Calculated properties

Sr in No. 229
functional: optB88-vdW
density of states within about 0.2 eV of the Fermi energy: 1.309 states/eV per atom
average Fermi velocity: 2.762 10⁵ m/s
single-crystal elastic constant C11: 10.80 GPa
single-crystal elastic constant C12: 11.30 GPa
single-crystal elastic constant C44: 10.38 GPa

W$_{3}$Nb$_{3}$PtAg in No. 47
functional: r2SCAN
density of states within about 0.2 eV of the Fermi energy: 0.921 states/eV per atom
Voigt–Reuss–Hill shear modulus: 57.71 GPa
polycrystalline Young's modulus (Hill): 160.0 GPa
Poisson's ratio ν$_{H}$ in the Hill approximation: 0.386
longitudinal sound velocity v$_{l}$ (polycrystalline): 4.701 km/s
transverse acoustic velocity v$_{T}$ in polycrystalline form: 2.023 km/s

Hf4Al2CN in P-3m1, +1.5% biaxial strain in the (0001) plane
functional: PBE
density of states within about 0.2 eV of the Fermi energy: 0.346 states/eV per atom

InGaO2 in P4mm
functional: rev-vdW-DF2
density of states within about 0.2 eV of the Fermi energy: 0.263 states/eV per atom
average Fermi velocity: 3.080 10⁵ m/s

HgI in No. 186
functional: r²SCAN+D3(BJ)
remark: doubtful
density of states within about 0.2 eV of the Fermi energy: 0.410 states/eV per atom
average Fermi velocity: 3.392 10⁵ m/s

ordered In$_{0.5}$Ga$_{0.5}$As$_{0.5}$Sb$_{0.5}$ in No. 160, -2% [0001] uniaxial strain
functional: PBE+D3(BJ)
density of states within about 0.2 eV of the Fermi energy: 0.097 states/eV per atom

TiMoCo$_{4}$ in No. 216
functional: LDA
density of states within about 0.2 eV of the Fermi energy: 1.672 states/eV per atom

ordered ZrSe$_{0.75}$S$_{0.25}$ in No. 221
functional: PBE
remark: doubtful
density of states within about 0.2 eV of the Fermi energy: 0.808 states/eV per atom

Rb2CdHfSe4 in P-6m2, -0.75% biaxial strain in the (0001) plane
functional: rev-vdW-DF2
remark: doubtful
density of states within about 0.2 eV of the Fermi energy: 0.541 states/eV per atom

VMoGe2Si2 in F222, on the lattice of TiMoGe2Si2
functional: PBE
density of states within about 0.2 eV of the Fermi energy: 0.615 states/eV per atom

HfCoPdSi$_{2}$ in No. 67
functional: SCAN
density of states within about 0.2 eV of the Fermi energy: 0.510 states/eV per atom

Hf2V3N5 in R-3m, +1.6% biaxial strain in the (0001) plane, other dimensions held
functional: LAK
density of states within about 0.2 eV of the Fermi energy: 0.696 states/eV per atom

NbReS$_{4}$ in No. 187
functional: rev-vdW-DF2
density of states within about 0.2 eV of the Fermi energy: 0.767 states/eV per atom

Pt2AuAg in P2/m, -1.5% biaxial strain in the (001) plane
functional: PBE
density of states within about 0.2 eV of the Fermi energy: 0.481 states/eV per atom
strain-induced change in total energy: 7.789 meV/atom
average in-plane stress (tensile positive): -5.293 GPa

CsMn2P2 in I4/mmm
functional: LDA
density of states within about 0.2 eV of the Fermi energy: 0.779 states/eV per atom
electron spin polarization in an energy window around E$_{F}$: -62.08 %
largest atomic spin magnetic moment: 1.573 μB
expt.: ordered moment = 2.94 μB (for Mn, at 3.5 K, by neutron diffraction, on a powder)

Ag$_{3}$Li$_{3}$Ga$_{2}$ in No. 187
functional: rev-vdW-DF2
density of states within about 0.2 eV of the Fermi energy: 0.347 states/eV per atom

NbBGe$_{2}$ in No. 160
functional: PBE
density of states within about 0.2 eV of the Fermi energy: 0.326 states/eV per atom
average Fermi velocity: 6.591 10⁵ m/s

Ag$_{2}$MgPb in No. 194
functional: LAK
density of states within about 0.2 eV of the Fermi energy: 0.214 states/eV per atom

Ni2SiAl in P4/mmm
functional: LDA
density of states within about 0.2 eV of the Fermi energy: 0.259 states/eV per atom
average Fermi velocity: 7.977 10⁵ m/s

TaPtAs2Cl2 in Pm, on the lattice of TaPtAs2Br2
functional: PBE+D3(BJ)
density of states within about 0.2 eV of the Fermi energy: 0.360 states/eV per atom

Cs2CuCoF6 in Fm-3m
functional: TPSS
density of states within about 0.2 eV of the Fermi energy: 1.339 states/eV per atom
electron spin polarization in an energy window around E$_{F}$: -80.03 %
largest atomic spin magnetic moment: 2.834 μB

Ti3Al5 in Pmmm
functional: PW91
density of states within about 0.2 eV of the Fermi energy: 0.579 states/eV per atom

Sr2CuTeO6 in I4/mmm, in the Ba2CuTeO6 lattice
functional: PBE
density of states within about 0.2 eV of the Fermi energy: 0.034 states/eV per atom
electron spin polarization in an energy window around E$_{F}$: -46.19 %
largest atomic spin magnetic moment: 0.717 μB
expt.: unstrained Sr2CuTeO6 (tetragonal double perovskite, I4/m): ordered moment = 0.69 μB (powder, for Cu, 1.5 K, neutron diffraction)

PtRu$_{3}$ in No. 166, under uniaxial strain of -4.5% in the [1$\bar{1}$00] direction, other dimensions fixed
functional: PBE
density of states within about 0.2 eV of the Fermi energy: 0.964 states/eV per atom
average Fermi velocity: 5.346 10⁵ m/s
strain-induced change in total energy: 58.21 meV/atom
uniaxial stress (tension positive): -31.10 GPa

Ba$_{2}$LaNbO$_{6}$ in No. 123, at 7.5 GPa
functional: r2SCAN
density of states within about 0.2 eV of the Fermi energy: 0.182 states/eV per atom

α-Sc
functional: PBEsol
density of states within about 0.2 eV of the Fermi energy: 1.913 states/eV per atom
average Fermi velocity: 2.451 10⁵ m/s

VTiTaC$_{3}$ in No. 107, (001) plane strained biaxially by -1.6%
functional: PBEsol
density of states within about 0.2 eV of the Fermi energy: 0.424 states/eV per atom
strain-induced change in total energy: 12.86 meV/atom
average in-plane stress (tensile positive): -13.30 GPa

W$_{2}$MoGeSi$_{5}$ in No. 8
functional: PBEsol
density of states within about 0.2 eV of the Fermi energy: 0.099 states/eV per atom

GaBNSb in No. 31
functional: WC
density of states within about 0.2 eV of the Fermi energy: 0.094 states/eV per atom

ZrPt$_{3}$Si$_{3}$Ge in No. 6, (001) plane strained biaxially by +1%
functional: LAK
density of states within about 0.2 eV of the Fermi energy: 0.379 states/eV per atom

PbGe in P63mc, +0.75% biaxial strain in the (11-20) plane
functional: LDA
density of states within about 0.2 eV of the Fermi energy: 0.110 states/eV per atom
strain-induced change in total energy: 1.042 meV/atom
average in-plane stress (tensile positive): 0.734 GPa

Pt3CoSiGe3 in Pm
functional: r2SCAN
density of states within about 0.2 eV of the Fermi energy: 0.304 states/eV per atom